Computed values

We ran GGA-PBEsol on Ni7Au (space group Fm-3m) and found that its lattice parameter a is 7.121 Å.
When the (001) surface plane of C11b MoSi2 (7.8 Å film) is calculated with GGA-PBE, the D(E) averaged from about 0.2 eV below to about 0.2 eV above EF is 0.502 states/eV per atom.
We ran PBE+D3(BJ)+U on EuB6 (space group Pm-3m) and found that its largest local magnetic moment (spin contribution) is 6.683 μB.
We ran PET-OMat-S (machine-learned potential) on ScGa3Al2N6 (space group P3m1) and found that its G_Hill is 92.09 GPa, its VRH-averaged elastic modulus E is 233.3 GPa, its c11 is 310.6 GPa, its c12 is 105.0 GPa, its c13 is 87.51 GPa and its c33 is 320.2 GPa.
We ran DFT-LDA on the (11-20) surface plane of GeSiCSn (space group P3m1) (7.4 Å film) and found that its calculated smallest valence-to-conduction band gap at the same k-point is 0.246 eV.
When ordered ScCdIn0.5Ga0.5C2 (space group I-42m) is calculated with GGA-PBE, the cell volume per atom is 16.6 Å^3/atom.
We ran DFT-LDA on ordered Sr0.5Ca0.5TiO3 (space group Fm-3m) and found that its G_Hill is 126.6 GPa, its VRH-averaged elastic modulus E is 315.0 GPa, its Poisson's ratio νH in the Hill approximation is 0.244, its longitudinal sound speed in the polycrystalline material is 8.925 km/s, its vt (polycrystal) is 5.194 km/s and its elastic Debye temperature θD is 764.5 K.
When a two-dimensional (2D) nanosheet of ZrSn2SeS5 is calculated with rSCAN, the conduction-band effective mass is 0.69 m_0.
We ran GGA-PBEsol on the (001) surface plane of Au2AgSn (space group Cmcm) (12.3 Å film) and found that its vacuum work function is 4.68 eV.
When neutral interstitial hydrogen in ordered ScIn0.5Al0.5O3 (space group R3) (40-atom cell) is calculated with r²SCAN, the max. displacement of host atoms is 0.292 Å.
We ran GGA-PBEsol on sulfur replacing arsenic (site 2 of 3) in ordered In0.4Al0.6As (space group Cm) (1 in 15) (remark: doubtful) and found that its substitutional energy is 0.13 eV.
When a neutral vacant aluminum site in ordered AlP0.5As0.5 (space group P-4m2) (32-atom cell) is calculated with GGA-PBE (remark: doubtful: the moment doesn't fit the electron count, so bands are partly filled on this k-mesh), the calculated max. energy gap near EF is 0.956 eV and the calculated E_LUMO − E_HOMO is 0.000 eV.
When lanthanum replacing zirconium in ordered Hf0.5Zr0.25Ti0.25O2 (space group P-42m) (1 in 4) is calculated with r2SCAN+D3(BJ)-ATM (remark: doubtful), the M_tot per cell is 0.000 μB and the largest local magnetic moment (spin contribution) is 0.000 μB.
When cubic Co3O4 is calculated with MS2, the largest local magnetic moment (spin contribution) is 2.549 μB. In the lab, it shows an ordered moment of 3.26 μB (for Co²⁺ on the tetrahedral site, at 4.2 K, by neutron diffraction).
We ran PW91 on the (110) surface plane of zinc-blende GaSb (space group F-43m) (11.0 Å film) and found that its calculated energy band gap is 0.50 eV. In the lab, bulk GaSb (zincblende, F-43m) shows a band gap of 0.81 eV (4 K).
We ran GGA-PBEsol on a neutral Zn-on-Mg antisite (6-fold site) in MgZn (space group P63/mmc) (36-atom cell) and found that its mean outward displacement of first-shell atoms from the defect site is -0.080 Å and its max. displacement of host atoms is 0.083 Å.